Computed values

| formula | space group | system | theory | remark | result | measured |
|---|---|---|---|---|---|---|
| GaSb (gallium(III) antimonide) | R-3m, No. 166 | - | PBEsol | - | energy of formation -0.05 eV/atom | GaSb (zincblende, F-43m): formation enthalpy -44 kJ/mol, or -0.228 eV/atom (298 K) |
| BeHg2Zn2Se5 | I-4m2 | - | r2SCAN+rVV10 | - | theoretical band gap 0.85 eV | - |
| Bi2S2Te | C2/m | -1.5% uniaxial strain along [100] | rVV10 | doubtful: it relaxed to a cell whose proportions differ from the given one's by over 8% | volume 29.6 Å³/atom | - |
| cubic tin(IV) oxide | Pa-3, No. 205 | - | r²SCAN | - | Poisson's ratio (Hill average) 0.281; longitudinal speed of sound in a polycrystal 7.176 km/s; transverse speed of sound in a polycrystal 3.961 km/s; elastic Debye temperature 588.9 K | SnO2 (P42/mnm): Poisson's ratio 0.29 (298 K); SnO2 (rutile, P42/mnm): longitudinal speed of sound 7.02 km/s, transverse speed of sound 3.75 km/s (polycrystal), Debye temperature 554.8 K (298 K, from elastic constants, Hill average of measured single-crystal constants) |
| YLu3Sb2Se2 | Cm, No. 8 | - | r²SCAN | - | volume 25.5 Å³/atom | - |
| AuBiO4 | I-4, No. 82 | - | r2SCANh | - | theoretical smallest direct gap 2.128 eV | - |
| V2SnPtS8 | P3m1, No. 156 | - | HLE17 | - | net moment 0.17 μB/atom | - |
| BaScCu2Si2 | P-3m1, No. 164 | - | MACE-MPA-0 (machine-learned potential) | - | elastic constant C44 34.22 GPa; Poisson's ratio (Hill average) 0.232; longitudinal speed of sound in a polycrystal 4.949 km/s; transverse speed of sound in a polycrystal 2.922 km/s; elastic Debye temperature 351.7 K | - |
| In2Te5 (diindium pentatelluride) | C2/m, No. 12 | +2.25% [010] uniaxial strain | rVV10 | - | energy relative to the unstrained cell 2.269 meV/atom; uniaxial stress, positive in tension 0.901 GPa | - |
| Mg2Zn3Se4Te | R3m, No. 160 | - | PET-MAD-S 1.6 (machine-learned potential) | - | shear modulus (Hill average) 22.47 GPa; Young's modulus (Hill average) 58.67 GPa; elastic constant C11 85.19 GPa; elastic constant C12 33.12 GPa; elastic constant C13 29.52 GPa; elastic constant C33 98.44 GPa | - |
| V2WC2 | R3m, No. 160 | - | r²SCAN | - | resistivity times mean free path, ρλ (along c) 6.250 10⁻¹⁶ Ω m² | - |
| BaSrPb4Te6 | C2/m | - | rev-vdW-DF2 | - | volume 37.5 Å³/atom | - |
| Ba5In | P4/mmm | - | HSE06 | - | volume 58.3 Å³/atom | - |
| Ni2AuCu | P4/mmm, No. 123 | - | r²SCAN | - | lowest optical phonon at the zone centre (negative if imaginary) 130.0 cm⁻¹ | - |
| BaAuO2 | C2/m, No. 12 | - | r²SCAN | without LO-TO splitting | top optical phonon 593 cm-1 | - |
| La3SbTe2 | Immm, No. 71 | - | PBEsol | - | elastic Debye temperature 217.4 K | - |
| TiNiGa | P-62m, No. 189 | biaxially strained by +1% in the (10-10) plane, cell otherwise fixed | r²SCAN | - | lowest optical phonon at the zone centre (negative if imaginary) 128.2 cm⁻¹ | - |
| CdMg3O4 | P-4m2, No. 115 | - | SCAN0 | - | theoretical band gap 4.28 eV | - |
| tau-manganese aluminum | - | +1% [100] uniaxial strain | HSE06 | - | density of states within about 0.2 eV of the Fermi level 0.341 states/eV per atom; spin polarisation near the Fermi level -42.96 %; largest spin moment on one atom 3.934 μB | unstrained MnAl (τ, P4/mmm): ordered moment 1.94 μB (for Mn) |
| WV3N4 | P3m1, No. 156 | - | HSE06 | - | volume 10.7 Å³/atom | - |
| MgScPtAu | F-43m, No. 216 | - | optPBE-vdW | - | elastic constant C44 48.10 GPa; Poisson's ratio (Hill average) 0.352; longitudinal speed of sound in a polycrystal 3.861 km/s; transverse speed of sound in a polycrystal 1.845 km/s; elastic Debye temperature 235.8 K | - |
| Rb2CdI3Cl | Immm, No. 71 | - | PBEsol | - | mean electronic relative permittivity 3.702; long-wavelength refractive index (mean over directions) 1.924 | - |
| CdZn3S3Se | Pmm2, No. 25 | - | PBEsol | - | energy of formation -0.72 eV/atom | - |
| SrZn4Si3 | P4/mmm, No. 123 | at the lattice parameters of CaZn4Si3 | optB88-vdW | - | density of states within about 0.2 eV of the Fermi level 0.214 states/eV per atom | - |
| AgMg2AlTe4 | I-42m | at 1.5 GPa | LDA | - | theoretical smallest direct gap 1.687 eV | - |
| Na2GeBr2Cl2 | Cmmm, No. 65 | - | HISS | - | transverse speed of sound in a polycrystal 1.788 km/s; elastic Debye temperature 196.6 K | - |
| ScPtPdZn | I-4m2, No. 119 | - | MACE-MPA-0 (machine-learned potential) | - | shear modulus (Hill average) 51.21 GPa; Young's modulus (Hill average) 137.1 GPa; elastic constant C11 184.6 GPa; elastic constant C12 99.46 GPa; elastic constant C13 130.1 GPa; elastic constant C33 204.5 GPa | - |
| KNaNb2O6 (NKN) | R3m, No. 160 | - | r2SCAN+D3(BJ)-ATM | - | mean electronic relative permittivity 4.867; long-wavelength refractive index (mean over directions) 2.206; birefringence (extraordinary less ordinary index) -0.088 | KNaNb2O6 (alloy, Amm2): electronic permittivity 4.8 (99% dense, 295 K, oscillator fit to infrared reflectivity and THz spectra); Na0.5K0.5NbO3 (alloy, Amm2): refractive index 2.23 (film, at 670 nm, along c, 298 K, approximate value, waveguide refractometry) |
| SrSc2O4 | Cmcm | - | PBEsol | - | volume 12.4 Å³/atom | - |
| Ta8Al | I4/mmm, No. 139 | -1% (001) biaxial strain | r²SCAN | - | lattice constant a 9.583 Å; lattice constant c 3.471 Å; density 15.36 g/cm³; mean distance to the nearest neighbour 2.829 Å; shortest distance from Al to its first shell of neighbours 2.827 Å; longest distance from Al to its first shell of neighbours 2.827 Å | - |
| GaAl2N3 | Imm2, No. 44 | at 9 GPa | r²SCAN | - | lowest optical phonon at the zone centre (negative if imaginary) 225.4 cm⁻¹; mean lattice thermal conductivity at 300 K 143.3 W/(m K); mean lattice thermal conductivity at 300 K with a single isotope of each element 152.0 W/(m K) | - |
| Al2CS | P-4m2, No. 115 | - | mBEEF | - | volume 15.1 Å³/atom | - |